Computed values

compound  space group  case  measured  functional  mean atomic volume [Å^3/atom]
L10 ZnPd  -  -  volume = 14.06 Å³/atom (diffraction)  GGA-PBEsol  14
Ba3ZrTi2O9  P4mm  +0.75% biaxial strain in the (001) plane  -  rigid-ion Morse (force field)  14
ordered PdNiSi0.5Ge1.5  #6  -1.5% isotropic strain within the (001) plane  -  PET-OMat-S (machine-learned potential)  15
AgIn2 intermetallic  #160  at 1.5 GPa  AgIn2 (I4/mcm) at ambient pressure: volume = 22.17 Å³/atom (diffraction)  PET-MAD-S 1.6 (machine-learned potential)  22
TiTaMo2 intermetallic  #123  -  -  GGA-PBEsol  16
ordered CdSe0.5Te0.5  #166  +2.4% isotropic strain within the (0001) plane  -  GGA-PBEsol  25
ordered Ga0.5Al1.5O3  #8  -  -  SevenNet-l3i5 (machine-learned potential)  10
disilicon dinitride oxide  #36  -  volume = 11.76 Å³/atom (diffraction)  PET-OMAD-S+D3(BJ) (machine-learned potential)  12
ordered In0.25Ga0.75S  #156  +2% isotropic strain within the (0001) plane  -  rev-vdW-DF2  24
FeCoSi4 (iron cobalt silicide)  #227  -  -  GGA-PBE  13
CoPd  R-3m  -1.5% biaxial strain in the (10-10) plane  -  MACE-MPA-0 (machine-learned potential)  13
Ta4N5 (tantalum nitride)  #87  -1% isotropic strain within the (110) plane  -  SevenNet-l3i5 (machine-learned potential)  11
SnO2  P41212  at 6 GPa  SnO2 (P42/mnm) at ambient pressure: volume = 11.91 Å³/atom (diffraction)  GGA-PBE  12
18R-zinc(II) sulfide  -  -0.5% [0001] uniaxial strain  unstrained ZnS (16-layer polytype, P63mc): volume = 19.78 Å³/atom (diffraction)  GGA-PBEsol  19
ordered ZnSn0.5Ge0.5N2  #7  at 7.5 GPa  -  GGA-PBE  12
ordered Ba0.5Ca0.5TiO3  #6  -  -  GGA-PBEsol  12